First-principles data

With WC, we obtain for AgSbSe3 [Cmcm, #63] an electronic density of states near the Fermi level (within about 0.2 eV) of 0.190 states/eV per atom.
With PET-OMat-S (machine-learned potential), we obtain for scandium(III) selenide [Immm, #71] (-0.5% uniaxial deformation along [010]) a lowest optical phonon frequency at Γ (imaginary shown as negative) of 55.50 1/cm.
Calculations on FrAg3S2 [P-3m1] with HSE06+BSE yield an Eb^exc of the direct-exciton ground state of 0.438 eV, an E_opt (first bright exciton) of 2.805 eV and a 589 nm refractive index with excitonic contributions included of 2.508.
Calculations on H6NaRuY [F-43m, #216] (under biaxial strain of -1.6% in the (111) plane) with DFT (r2SCAN) yield a calculated minimum direct energy gap of 2.985 eV.
Calculations on InNaO4Pb [I-4, #82] with DFT (PBEsol) yield an elastic stiffness c13 of 29.67 GPa, an elastic stiffness c33 of 28.54 GPa, an elastic stiffness c44 of 16.78 GPa, a νH of 0.372, a longitudinal sound velocity vl (polycrystalline) of 2.879 km/s and a transverse wave speed cT in a polycrystalline solid of 1.302 km/s.
With hybrid DFT (HSE06), we obtain for Cd2Mg2SeTe3 [Fmm2, #42] a calculated minimum direct energy gap of 2.229 eV.
Calculations on MgHg3O4 [P-43m] with GAM yield an E_f of -0.59 eV per atom.
Calculations on Pt3Ta [Fmmm, #69] with PET-MAD-S 1.6 (machine-learned potential) yield a volume per atom of 15.6 Å³ per atom. Experimentally, Pt3Ta (Pmmn) has a volume of 15.39 Å³/atom (diffraction).
With DFT (r2SCAN), we obtain for CuF2Li4N [Immm, #71] a calculated band gap of 0.79 eV.
With DFT (r2SCAN), we obtain for AuLa2LiO2Te2 [P-4m2, #115] an E_f of -2.28 eV per atom.
With DFT (r2SCAN), we obtain for Pd3AgCu2 [P4/mmm] an electronic density of states near the Fermi level (within about 0.2 eV) of 0.771 states/eV per atom, a directionally averaged bare plasma frequency of 5.457 eV, a Drude ħω_p (ab-plane component) of 5.775 eV, a ⟨ρλ⟩ (orientational average) of 12.43 10⁻¹⁶ Ω m², a product of resistivity and electron mean free path in the ab plane of 10.84 10⁻¹⁶ Ω m² and an out-of-plane (c-axis) ρλ product of 17.59 10⁻¹⁶ Ω m².
With DFT (r2SCAN), we obtain for Ca2N2Rh [I4/mmm, #139] a unit-cell edge length a of 3.582 angstrom, a unit-cell edge length c of 12.31 angstrom, a mass density of 4.437 g cm⁻³ and a mean nearest-neighbour distance of 2.091 angstrom.
With SOGGA, we obtain for AgBr4I2Na2Y [P1, #1] an E_f of -1.43 eV per atom.
With DFT (r2SCAN), we obtain for calcium oxide [P6_3/mmc, #194] a G_Hill of 35.86 GPa, a Hill-averaged Young's modulus of 95.42 GPa, an elastic stiffness c11 of 124.4 GPa, an elastic stiffness c12 of 96.82 GPa and an elastic stiffness c13 of 48.89 GPa. Experiment gives CaO (Fm-3m) a shear modulus of 76.1 GPa (polycrystal, 298 K) and a Young's modulus of 200 GPa (ceramic).
Calculations on AlBaGe2In [P3m1, #156] with DFT (PBEsol) yield an elastic stiffness c33 of 88.02 GPa, an elastic stiffness c44 of 18.05 GPa, a directionally averaged bare plasma frequency of 1.793 eV, an intraband plasma frequency ωp (E ∥ c) of 1.369 eV, a ⟨ρλ⟩ (orientational average) of 81.80 10⁻¹⁶ Ω m² and a product of resistivity and electron mean free path in the ab plane of 72.02 10⁻¹⁶ Ω m².
Calculations on FrS2Sc [P6_3/mmc, #194] with SG4 yield a static dielectric constant ε0 of 15.6.
With DFT (r2SCAN), we obtain for K3GeSe3 [C2/m] an E_f of -1.17 eV per atom.
Calculations on GaOPS2Se [P1, #1] with DFT (r2SCAN) yield a mass density of 3.261 g cm⁻³, a mean nearest-neighbour distance of 1.884 angstrom, a unit-cell edge length a of 5.267 angstrom, a b lattice parameter of 5.634 angstrom, a unit-cell edge length c of 5.797 angstrom and a mean separation ⟨d⟩ between sulfur and its 2 closest neighbors of 2.169 angstrom.
Calculations on KLi2Sb [R-3m] with DFT (PBEsol) yield an electron effective mass m* of 0.19 m_0.
With r2SCAN+D3(BJ), we obtain for Ag5BrF4 [I4/m, #87] a volume per atom of 16.1 Å³ per atom.
With r2SCAN+SOC, we obtain for Al2LaRu2 [I4/mmm, #139] a volume per atom of 19.1 Å³ per atom.
Calculations on BaMg2N2 [P-3m1, #164] (P = 6 GPa) with DFT (r2SCAN) yield a volume per atom of 14.8 Å³ per atom.
Calculations on CoTiVW [Imm2, #44] with DFT (PBEsol) yield a calculated band gap of 0.00 eV.
With DFT (r2SCAN), we obtain for Sc2Te4Zr [Cmmm, #65] (remark: without LO-TO splitting) a maximum zone-center phonon frequency (no LO-TO splitting) of 226 1/cm.
Calculations on Ag2Rb2SeTe [P-6m2, #187] with DFT (r2SCAN) (remark: doubtful: the gap is so narrow that the bands may be inverted) yield an electron effective mass m* of 0.10 m_0.
With DFT (PBEsol), we obtain for Mg3O2S2Zn [Pmm2, #25] a direction-averaged optical dielectric constant of 5.464 and a n_avg (long-wavelength limit, mean over directions) of 2.337.
Calculations on CoTi3 [Immm, #71] ([100]–[001] shear strain: +4.5%) with hybrid DFT (HSE06) (remark: without LO-TO splitting) yield a maximum zone-center phonon frequency (no LO-TO splitting) of 302 1/cm.
With DFT (r2SCAN), we obtain for SnPbGe2 [Pmc21] (+0.8% biaxial strain in the (001) plane) a maximum first-shell Sn–neighbour separation r_max of 2.681 angstrom and a lattice strain Δd/d0 of the (001) planes of -0.300 %.
Calculations on ordered Mg3Ga0.5Al0.5 [P4/mmm, #123] with DFT (PBEsol) yield a lowest optical phonon frequency at Γ (imaginary shown as negative) of 99.97 1/cm, a phonon contribution to the basal-plane electrical resistivity at room temperature of 6.895 μΩ-cm, a c-axis resistivity due to electron-phonon scattering at room temperature of 7.237 μΩ-cm, a λe-ph of 0.416 and an electron mean free path at room temperature of 13.33 nm.
Calculations on ordered Mg0.5Cd0.5Se [P-4m2, #115] with hybrid DFT (HSE06) yield an E_f of -1.09 eV per atom.
With DFT (LDA), we obtain for zirconium disulfide [P6_3mc, #186] (+1% uniaxial deformation along [11-20]) a calculated minimum direct energy gap of 1.468 eV.
With hybrid DFT (HSE06), we obtain for MgSnTe4Zn2 [I-4, #82] a volume per atom of 34.0 Å³ per atom.